In3ScN4 (space group P3m1); PBEsol; calculated smallest direct gap: 0.565 eV
LuTlSe2 (space group R-3m); PBEsol; calculated smallest direct gap: 1.622 eV
β-tetraphosphorus pentasulfide; HSE06; calculated smallest direct gap: 3.271 eV
Na2TaNbO6 (space group P4/mmm), +3.6% uniaxial strain along [110]; HSE06@PBE; calculated smallest direct gap: 3.932 eV
HfZrO4 (space group Pc); PBE; calculated smallest direct gap: 4.222 eV
TlCdI3 (space group Cmcm), on the lattice of TlGeI3; HSE06@PBE; calculated smallest direct gap: 2.927 eV
ScN (space group P63mc), on the lattice of InN; PBE; calculated smallest direct gap: 2.935 eV [lab value: unstrained ScN (rock-salt, Fm-3m): smallest direct gap 2.1 eV]
RbO (space group P-62m), in the unit cell of KO; HSE06@PBE; calculated smallest direct gap: 4.321 eV
InAl2N3 (space group P3m1); GW (G0W0@PBE); calculated smallest direct gap: 2.098 eV
ilmenite-type lithium metatantalate, shear strain of +1.8% between the [11-20] and [0001] directions; HSE06@PBE; calculated smallest direct gap: 6.325 eV [lab value: unstrained LiTaO3 (R3c): smallest direct gap 4.9 eV (298 K)]
yttrium monoaluminate (space group R-3c), shear strain of +3.38% between the [0001] and [1-100] directions; HSE06@PBE; calculated smallest direct gap: 6.751 eV
BaAlPO3F2 (space group P-62c), in the unit cell of BaAlBO3F2; PBE+D4 (remark: doubtful: the gap is so narrow that the bands may be crossed or inverted); calculated smallest direct gap: 0.029 eV
beta-NaFeO2-type magnesium silicon nitride, -1.2% strain applied along the [010] axis; HSE03; calculated smallest direct gap: 5.727 eV [lab value: MgSiN2 (Pna21): smallest direct gap 6.35 eV (film, optical transmittance)]
ideal beta-cristobalite germanium oxide (space group Fd-3m); GW (G0W0@PBE); calculated smallest direct gap: 5.897 eV [lab value: GeO2 (rutile, P42/mnm): band gap 4.68 eV (10 K, optical absorption)]
PbSiCTe (space group R3m); HSE06; calculated smallest direct gap: 0.903 eV
CdZn5S3Se3 (space group P3m1), +1.5% shear strain between [1-100] and [11-20]; HSE06@PBE; calculated smallest direct gap: 2.065 eV
SnGe2Si2 (space group Cm); HSE03; calculated smallest direct gap: 0.929 eV
zinc-blende boron monoarsenide; r2SCAN+D3(BJ); calculated smallest direct gap: 3.453 eV [lab value: smallest direct gap 4.12 eV (298 K, ellipsometry)]
CdZnSe2 (space group P3m1); PBE0@PBE; calculated smallest direct gap: 2.344 eV [lab value: CdZnSe2 (alloy, F-43m): band gap 2.1 eV (experimental value quoted from Adachi's 2009 compilation)]
Mg2SiGeO6 (space group R3); PBE; calculated smallest direct gap: 3.518 eV
LaAlSc2O6 (space group P3m1); PBEsol; calculated smallest direct gap: 3.103 eV
indium(II) sulfide, two-dimensional crystal; PBEsol; calculated smallest direct gap: 1.983 eV
Mg3CdO4 (space group Pm-3m), +1% (001) biaxial strain; LDA; calculated smallest direct gap: 2.929 eV
calcia; GW (G0W0@PBE); calculated smallest direct gap: 6.186 eV [lab value: smallest direct gap 7.08 eV (assigned to Γ though others put the least direct gap at X, at an unstated temperature)]
CdZn2HgSe2Te2 (space group Cmm2), shear strain of +2.25% between the [010] and [100] directions; HSE06@PBE; calculated smallest direct gap: 0.905 eV
Hf2ZrTiO8 (space group P-4m2); GW (G0W0@PBE); calculated smallest direct gap: 4.390 eV
MgBeO2 (space group P3m1); HSE06@PBE; calculated smallest direct gap: 6.291 eV
Bi3SbTe6, two-dimensional crystal, uniaxially strained by +1.2% along a shortest lattice vector; PBE; calculated smallest direct gap: 1.076 eV
Y3InGa3AlN8 (space group Pm), +3% strain along [001], no Poisson relaxation; PBE; calculated smallest direct gap: 1.493 eV
β-quartz silicon dioxide; PBE; calculated smallest direct gap: 5.730 eV [lab value: SiO2 (P42/mnm): optical gap 8.75 eV (single crystal, 290 K, optical absorption threshold)]
tin monocarbide (space group P6_3mc); HSE06@PBE; calculated smallest direct gap: 1.595 eV
K2TiWO6 (space group Amm2); PW91; calculated smallest direct gap: 1.086 eV